First-principles data

Compound & Space group & Theory & Average volume per atom [A^3/atom] & lab value \\
\hline
FeB-type LaSi & Pnma & rVV10 & 26.1 & volume 25.16 Å³/atom (diffraction) \\
P2Se5 & P21/c, No. 14 & r²SCAN & 29.1 & volume 26.97 Å³/atom (295 K, diffraction) \\
V2AlC MAX phase & P63/mmc, No. 194 & optB86b-vdW & 11.8 & - \\
Fe2MnGa & Fm-3m, No. 225 & GGA-PBEsol & 11.0 & - \\
Zn3P2S8 & P-4n2 & vdW-DF3-opt2 & 21.0 & volume 21.31 Å³/atom (diffraction) \\
alpha-Sc & - & PBEsol, at 300 K with vibrations, on the crystal relaxed again in that & 23.9 & volume 24.81 Å³/atom (diffraction) \\
BaGa4Se7 & Pc & SCAN & 26.8 & volume 26.01 Å³/atom (93 K, diffraction) \\
CsCl-type ErAu & - & HSE & 22.4 & volume 21.94 Å³/atom (diffraction) \\
rock-salt LaSb & Fm-3m & B3LYP & 36.5 & volume 33.93 Å³/atom (diffraction) \\
rock-salt CsF & - & GGA-PBE & 28.6 & volume 27.11 Å³/atom (diffraction) \\
1T-VSe2 & P-3m1 & rVV10 & 20.9 & - \\
alpha-BeCl2 & Ibam, No. 72 & GGA-PBEsol & 25.9 & volume 22.58 Å³/atom (diffraction) \\